{"compound": "SnHfSr2O6", "space_group": "Fm-3m, #225", "system": "at p = 2 GPa", "method": "PBE0@PBE", "calculated direct gap E_g,dir [eV]": 6.356}
{"compound": "V8Mn2CGe6", "space_group": "P-31m, #162", "method": "DFT (PBE)", "largest local magnetic moment (spin contribution) [μ_B]": 1.130}
{"compound": "19H-SiC", "system": "biaxially strained by +2.4% in the (0001) plane", "method": "Vashishta (force field)", "E_strained − E_unstrained [meV/atom]": 15.59, "mean in-plane stress (negative in compression) [GPa]": 9.592}
{"compound": "Zn5MgO6", "space_group": "P-4m2, #115", "method": "HSE06@PBE", "calculated band gap [eV]": 2.64}
{"compound": "InZn2CuSe4", "space_group": "I-42m, #121", "system": "at p = 1.5 GPa", "method": "PET-MAD-S 1.6+D3(BJ) (machine-learned potential)", "remark": "without LO-TO splitting", "highest phonon wavenumber at q = 0 (without LO–TO splitting) [cm⁻¹]": 230}
{"compound": "GaPd2Sb", "space_group": "Pmn2_1, #31", "method": "PET-MAD-S 1.6 (machine-learned potential)", "bulk modulus [GPa]": 107}
{"compound": "M'-TaLuO4", "space_group": "P2/c, #13", "method": "DFT (PBEsol)", "V/N [Å3/atom]": 11.5, "experimental value": "volume = 11.92 Å³/atom (diffraction)"}
{"compound": "ZrHf2S6", "space_group": "R-3, #148", "system": "+2.25% biaxial strain in (0001), no Poisson relaxation", "method": "DFT (PBE)", "electron effective mass m* [m₀]": 0.71}
{"compound": "RbO3Br", "space_group": "R3m, #160", "method": "DFT (PBEsol)", "remark": "without LO-TO splitting", "highest phonon wavenumber at q = 0 (without LO–TO splitting) [cm⁻¹]": 773}
{"compound": "ordered NbAs0.5P0.5", "space_group": "Imm2, #44", "system": "uniaxially strained by +1% along [100]", "method": "MACE-MPA-0 (machine-learned potential)", "remark": "without LO-TO splitting", "highest phonon wavenumber at q = 0 (without LO–TO splitting) [cm⁻¹]": 285}
{"compound": "Ru3Mo", "space_group": "Imm2, #44", "system": "uniaxially strained by +0.75% along [001]", "method": "DFT (PBEsol)", "longest Ru–X distance (X = first-shell neighbor) [Å]": 2.742, "avg. transverse strain ε_T [%]": -0.191}
{"compound": "Sn2ZrSr3O9", "space_group": "P4/mmm, #123", "method": "r2SCAN meta-GGA", "V/N [Å3/atom]": 13.7}
{"compound": "PbFeRu2", "space_group": "Fm-3m, #225", "method": "SevenNet-l3i5 (machine-learned potential)", "minimum optical phonon frequency ω_min at the Γ point (imaginary modes negative) [cm⁻¹]": 96.28}
{"compound": "B2Nb2SO7", "space_group": "Cm, #8", "system": "-3% biaxial strain in (010), no Poisson relaxation", "method": "DFT (PBEsol)", "remark": "doubtful", "electron effective mass m* [m₀]": 2.96}
{"compound": "CoRe6Mo", "space_group": "P-6m2, #187", "method": "vdW-DF-cx", "mean density of states in a window of roughly ±0.2 eV centred on E_F [states/eV per atom]": 0.845}
{"compound": "Ti2PtNiSi2", "space_group": "P21/m", "method": "SCAN", "remark": "doubtful: it includes the strain energy of another functional's geometry", "formation energy from the elements [eV/atom]": -1.04}
{"compound": "rutile FeF2", "system": "biaxially strained by +1% in the (001) plane", "method": "PBE+D2", "largest local magnetic moment (spin contribution) [μ_B]": 3.328, "experimental value": "unstrained FeF2 (rutile, P42/mnm): ordered moment = 3.93 μB (single crystal, for Fe, high-energy nonresonant magnetic x-ray diffraction)"}
{"compound": "tetragonal perovskite TiBaO3", "system": "uniaxially strained by -0.5% along [100]", "method": "r2SCAN meta-GGA", "electron effective mass m* [m₀]": 0.67, "experimental value": "unstrained TiBaO3 (P4mm): electron mass = 6.5 m_e"}
{"compound": "MoTaW12", "space_group": "P-1, #2", "method": "SevenNet-l3i5 (machine-learned potential)", "V/N [Å3/atom]": 16.3}
{"compound": "CuMg2GeO4", "space_group": "Cm, #8", "system": "uniaxially strained by -0.75% along [001]", "method": "r2SCAN+rVV10", "calculated band gap [eV]": 0.00}
{"compound": "TiCrCN", "space_group": "Cm, #8", "system": "biaxially strained by -1.2% in the (001) plane", "method": "DFT (PBEsol)", "magnetization M [μB/atom]": 0.00}
{"compound": "Cs2AuPBr6", "space_group": "P4/mmm", "method": "DFT (PBEsol)", "V/N [Å3/atom]": 30.4}
{"compound": "AlYN2", "space_group": "P-6m2, #187", "method": "DFT (PBE)", "electron effective mass m* [m₀]": 0.11}
{"compound": "rhombohedral NdOF", "system": "-4.5% biaxial strain in (0001), no Poisson relaxation", "method": "DFT (PBEsol)", "largest local magnetic moment (spin contribution) [μ_B]": 2.822, "E_strained − E_unstrained [meV/atom]": 64.66, "mean in-plane stress (negative in compression) [GPa]": -17.16}